Calculations on ZrSiS (space group P4/nmm) with GGA-PBE yield a lowest optical phonon at the zone centre (negative if imaginary) of 129.9 cm⁻¹. With DFT-LDA, we obtain for Nb1 O3 Sr1 (space group P4/mbm, tetragonal) a density of states within about 0.4 eV of the Fermi level of 0.239 states/eV per atom. Calculations on 15R-silicon carbide (+0.5% uniaxial deformation along [0001]) with Vashishta (force field) yield a volume of 10.3 Å³/atom. Experiment gives unstrained SiC (P3m1) a volume of 10.34 Å³/atom (diffraction). With GGA-PBEsol, we obtain for Ba3 Hf2 O9 Zr1 (space group P4/mmm, tetragonal) (under biaxial strain of +1% in the (001) plane, other dimensions fixed) (remark: doubtful) a hole mass (harmonic mean over directions) of 1.221 m_e. Calculations on CdSnO2 (space group P21/m) (at 12 GPa) with PBE+D3(BJ) yield a density of 8.320 g/cm³, a mean distance to the nearest neighbour of 2.129 Å, a shortest distance from Cd to its first shell of neighbours of 2.161 Å, a longest distance from Cd to its first shell of neighbours of 2.747 Å and a change in volume of -23.63 %. With PBE+U, we obtain for a sheet of Cl1 I1 Ni1 (biaxial strain ε∥ = +1%) a magnetic moment of 0.67 μB/atom. With PET-OMat-S+D3(BJ) (machine-learned potential), we obtain for ZrSiC2 (space group P3m1) (remark: without LO-TO splitting) a highest zone-center phonon of 869 cm-1. Calculations on wurtzite-derived zinc silicon nitride (-0.75% uniaxial deformation along [100]) with GGA-PBEsol yield a lowest optical phonon at the zone centre (negative if imaginary) of 140.8 cm⁻¹, a mean electronic relative permittivity of 5.158 and a long-wavelength refractive index (mean over directions) of 2.271. As measured, ZnSiN2 (Pna21) has a refractive index of 2.179 (film, at 676.4 nm, in the basal plane, TE min guided mode, assumed to be n_x). With GGA-PBEsol, we obtain for KCrP2O7 (space group C2) a largest spin moment on one atom of 2.803 μB. Calculations on MgZnI4 (space group P2/m) with MACE-MPA-0+D3(BJ) (machine-learned potential) yield a formation energy of -1.10 eV/atom. Calculations on Ca2 O6 Sn1 Ti1 (space group P4mm, tetragonal) with revPBE yield a calculated band gap of 2.18 eV. With r2SCAN meta-GGA, we obtain for C1 Ge5 Si4 Sn2 (space group P3m1, trigonal) a volume of 21.7 Å³/atom. Calculations on Ba2Ti2Co2As4O (space group I4/mmm) (-1.2% biaxial strain in the (001) plane) with GGA-PBE yield a volume of 19.8 Å³/atom. With HSEsol, we obtain for Ge3 N8 Zr3 (space group Imm2, orthorhombic) a calculated band gap of 1.83 eV. Calculations on B1 Be2 F2 O3 Rb1 (space group R32, rhombohedral) (-2% uniaxial deformation along [0001]) with mBJ yield an electron effective mass of 0.65 m_e. Calculations on CaZn3O4 (space group Pmm2) with r2SCAN meta-GGA yield a formation energy of -1.97 eV/atom.